We ran HSE06 on CuGa3As2Te2 [P-4m2, no. 115] and found that its calculated E_g is 0.8 eV. We ran HSE06 on AgCuCdSnS4 [I-4] and found that its calculated E_g is 1.1 eV. We ran r²SCAN on Sr2NiSi3 [P-62m, no. 189] and found that its calculated E_g is 0.0 eV. We ran r2SCAN+rVV10 on Li3Cd2In3 [R3m, no. 160] and found that its calculated E_g is 0.0 eV. We ran r2SCAN+rVV10 on Na3Mg2SbO6 [C2/m, no. 12] and found that its calculated E_g is 4.1 eV. In experiments on Ca3V2O8 (R3c), the optical gap is 3.5 eV (fundamental absorption boundary, optical absorption). When Ca3V2O8 [C2/m, no. 12] is calculated with HSE06, the calculated E_g is 5.1 eV. We ran r2SCAN+rVV10 on Ti3Mo13 [C2/m, no. 12] and found that its calculated E_g is 0.0 eV. We ran DD-RSH-CAM with spin-orbit coupling on Sr3Ga3TaSi2O14 [P321, no. 150] and found that its calculated E_g is 7.8 eV. When Ag2CdSnTe2Se2 [P1, no. 1] is calculated with HSE06, the calculated E_g is 0.8 eV. When Rb2Se3 [Cmc21] is calculated with HSE06, the calculated E_g is 1.6 eV. We ran r²SCAN on PrGeSi [Imma, no. 74] (remark: 4f levels left out) and found that its calculated E_g is 0.0 eV. We ran r²SCAN on Sc6Sb5S [C2/m] and found that its calculated E_g is 0.0 eV. When Si2BP [I-42d] is calculated with evGW0, the calculated E_g is 1.1 eV. In experiments on Li2ZrO3 (C2/c), the smallest direct gap is 5.5 eV (powder, UV-vis diffuse reflectance). We ran HSE06 on monoclinic Li2ZrO3 [C2/c] and found that its calculated E_g is 5.5 eV. When Cd4OF6 [P42/nmc, no. 137] is calculated with DD-RSH-CAM with spin-orbit coupling, the calculated E_g is 6.0 eV. When Dy2YTaO7 [Cmcm, no. 63] is calculated with HSE06 (remark: 4f levels left out), the calculated E_g is 5.2 eV.